First-principles data

WC gives WZ InP a volume per atom of 25.3 A^3/atom. When InP (F-43m) is measured, the volume is 25.41 Å³/atom (diffraction).
DFT-HSE06 gives GaCuNb4 (No. 97) a volume per atom of 16.5 A^3/atom.
PBE0 predicts that Al2GaInN4 (No. 12) (P = 4 GPa) has a volume per atom of 9.4 A^3/atom.
DFT-PBEsol gives YCsSTe (No. 160) a volume per atom of 32.5 A^3/atom.
DFT-r2SCAN gives Al2NiCo (No. 123) a volume per atom of 11.7 A^3/atom.
DFT-HSE06 gives SrGa2B2O7 (R32) a volume per atom of 14.7 A^3/atom. In experiments on SrGa2B2O7 (Cmcm), the volume is 11.67 Å³/atom (diffraction).
DFT-PBEsol predicts that cubic LaH2 has a volume per atom of 14.6 A^3/atom. When it is measured, the volume is 15.00 Å³/atom (diffraction).
DFT-PBEsol predicts that Ba2LaNbO6 (I4/m) (+1.6% uniaxial strain along [100]) has a volume per atom of 15.9 A^3/atom. In experiments on unstrained Ba2LaNbO6 (C2/m), the volume is 16.10 Å³/atom (diffraction).
PET-OMat-S (machine-learned potential) predicts that Ga7P4As2Sb (No. 160) has a volume per atom of 22.9 A^3/atom.
DFT-r2SCAN predicts that WTa (No. 65) has a volume per atom of 16.8 A^3/atom.
PET-OMat-S (machine-learned potential) gives orthorhombic NiLi2O2 a volume per atom of 9.8 A^3/atom. In experiments on it, the volume is 9.39 Å³/atom (diffraction).
DFT (LDA) gives Ga2AgS3I (No. 8) a volume per atom of 23.1 A^3/atom.
r²SCAN+D3(BJ) gives BiSbTe2Cl2 (Pm) a volume per atom of 32.3 A^3/atom.
mBEEF predicts that MgPt2In (Fm-3m) has a volume per atom of 16.2 A^3/atom.
optB88-vdW predicts that LaSeCl (Pnma) has a volume per atom of 25.5 A^3/atom.
DFT (LDA) gives Ni2HfSi2 (No. 139) a volume per atom of 13.0 A^3/atom.
DFT-PBEsol predicts that Al3GaP2Sb2 (No. 115) has a volume per atom of 24.4 A^3/atom.
PBE0 predicts that AlIn4As5 (No. 82) has a volume per atom of 27.1 A^3/atom.
DFT-r2SCAN predicts that SrRuHgH6 (R3m) has a volume per atom of 11.4 A^3/atom.
DFT-HSE06 gives In2Na2S3Se (No. 5) a volume per atom of 27.7 A^3/atom.
DFT-r2SCAN gives CsKBe2Br6 (Cm) a volume per atom of 32.4 A^3/atom.
DFT-PBEsol gives BiPb2Sr (No. 123) (+1.6% equibiaxial strain in (110)) a volume per atom of 31.3 A^3/atom.
DFT-PBEsol gives Au2BaGeSe4 (No. 23) a volume per atom of 26.9 A^3/atom.
WC predicts that CuBa2O4 (No. 139) has a volume per atom of 14.6 A^3/atom.
r²SCAN+rVV10 predicts that In3AuBa (No. 107) has a volume per atom of 27.3 A^3/atom.
r²SCAN+rVV10 predicts that BiInAu (No. 186) has a volume per atom of 26.2 A^3/atom.
DFT-r2SCAN predicts that GaIn4P3Sb2 (No. 160) (+0.8% equibiaxial strain in (11-20)) has a volume per atom of 28.5 A^3/atom.
DFT-PBEsol predicts that GaRh7 (No. 225) (+0.8% [001] uniaxial strain) has a volume per atom of 13.5 A^3/atom.
DFT-PBEsol predicts that GaScN2 (No. 166) (+0.8% [11-20] uniaxial strain) has a volume per atom of 10.3 A^3/atom.
DFT (LDA) gives Ga4B2As3Sb3 (P3m1) a volume per atom of 21.9 A^3/atom.
optPBE-vdW gives Pd3Pt (No. 65) a volume per atom of 15.5 A^3/atom.
DFT-HSE06 gives W3MoTa6 (No. 38) a volume per atom of 17.0 A^3/atom.